## Ru₄NiAl₂Ge₃ (ruthenium nickel aluminum germanide) (Cm, #8)
r²SCAN results
density: 9.256 g/cm^3
mean NN distance: 2.521 Å
lattice parameter a: 12.62 Å
lattice constant b: 4.193 Å
c: 5.198 Å
interaxial angle β in the conventional cell: 106.5 °

## BaCrSn₂F₈ (barium chromium tin fluoride) (P1̄, #2), substitutional Cu impurity at the Sn site, 1/6 substitution
r2SCAN+rVV10 results
total spin magnetic moment of the cell: 11 Bohr magnetons
largest local spin magnetic moment μ_spin: 3.131 Bohr magnetons

## CaAgAsO4 (Cmcm), neutral As-on-Ag antisite, 28-atom cell, from the pure elements
SevenNet-0+D3(BJ) (machine-learned potential) results
ΔEf: 1.4 eV

## Mg6Pd2Zn (P-3m1)
HISS results
calculated band gap: 0.0 eV

## Ni₈Ga₂Sb (nickel gallium antimonide) (C2/m, #12), (001) face, 5.5-Å-thick slab
PBEsol+DMFT results
maximum PM-phase persistent d-shell moment: 0.378 Bohr magnetons
instantaneous d-shell moment (maximum over sites): 1.007 Bohr magnetons
m*/m_band: 1.895

## K2IrF6 (P-3m1), neutral F vacancy, 27-atom cell
r2SCAN+D3(BJ) results
total spin magnetic moment of the cell: 2 Bohr magnetons
largest local spin magnetic moment μ_spin: 0.514 Bohr magnetons

## Hf3VSe6Te2 (Pm)
rVV10 results
lowest zone-centre optic mode frequency (negative when imaginary): 56.10 1/cm

## Y2Pt2Bi (P4/mbm), neutral Y-on-Pt antisite, 30-atom cell, from the pure elements
SOGGA results
remark: doubtful: it includes the strain energy of another functional's geometry
ΔEf: 2.1 eV

## intermetallic Mg₈Ag₆Sn, film, in (101̄1) orientation,, ~13 Å thick, indexed on the ordered crystal's axes, outermost Ag replaced by Li
r²SCAN results
E_vac − EF: 3.5 eV

## intermetallic AuIn(001) slab (Cmcm, #63), 12.8-Å-thick slab
HSE06 results
remark: doubtful
density of states N(E) averaged over approximately EF ± 0.2 eV: 0.328 states/eV per atom

## Ta₂PdS₆ (tantalum palladium sulfide) (C2/m, #12)
HSE06+D3(BJ) results
remark: doubtful
calculated band gap: 0.2 eV
experiment: Ta2PdS6 (C2/m): band gap 0.82 eV (nanostructure, 3 layers)

## MAX-phase GaV₂C, substitutional Mn impurity at the Ga site, 1/8 substitution
r²SCAN results
substitution energy: 0.8 eV

## VMoSeTe₃ (C2/m, #12), 2D sheet, 1 ML
LDA results
remark: doubtful: it includes the strain energy of another functional's geometry
ΔHf: -0.2 eV per atom

## Y₂InN (yttrium indium nitride) (R3̄m, #166), substitutional C impurity at the N site, 1/7 substitution
PBEsol results
substitution energy: 2.6 eV

## stannite copper cadmium tin selenide, substitutional Ir impurity at the Sn site, 1/4 substitution
SOGGA results
calculated energy gap between occupied and unoccupied states: 0.000 eV

## TiHfGe₂O₈ (Pmmm, #47), substitutional S impurity at the O site (next to 2 Ge and 1 Ti), 1/32 substitution
HSE06 results
calculated widest gap in the density of states around EF: 2.734 eV
calculated energy gap between occupied and unoccupied states: 2.734 eV

## BaO₄ (barium oxide) (C2/c, #15), (100) face, 4.9-Å-thick slab
r²SCAN results
remark: doubtful: the gap is so narrow that the bands may be crossed or inverted
calculated smallest direct gap: 0.125 eV

## intermetallic Pd₄Au₃Sn₂(010) slab (C2/m, #12), 8.3-Å-thick slab
PBEsol results
E_vac − EF: 4.8 eV

## La₂Pd₄InSi₃ (lanthanum palladium indium silicide) (P4̄m2, #115), substitutional Au impurity at the Pd site (site 3 of 3), 1/16 substitution
OFR2 results
remark: doubtful: it includes the strain energy of another functional's geometry
substitution energy: 0.4 eV

## intermetallic Mo₂Ir₃Co₃ (P6̄m2, #187)
LDA results
density of states N(E) averaged over approximately EF ± 0.4 eV: 0.906 states/eV per atom
spin polarization ratio near the Fermi energy: 1.73 %
largest local spin magnetic moment μ_spin: 0.393 Bohr magnetons

## Rb₂TiF₅ (rubidium titanium fluoride) (Immm, #71), (010) face, 6.3-Å-thick slab
HSE06 results
remark: doubtful: it includes the strain energy of another functional's geometry
surface formation energy: 0.4 J/m2

## MoRb₂O₂S₂(001) slab (C2/c, #15), 8.4-Å-thick slab
optB88-vdW results
calculated band gap: 2.6 eV

## Mg6AuBi2 (P-62m)
HSE06 results
density of states N(E) averaged over approximately EF ± 0.2 eV: 0.151 states/eV per atom

## Sc₅GeS₅ (C2/m, #12), substitutional N impurity at the S site (site 2 of 3), 1/20 substitution
PBEsol results
density of states N(E) averaged over approximately EF ± 0.4 eV: 0.193 states/eV per atom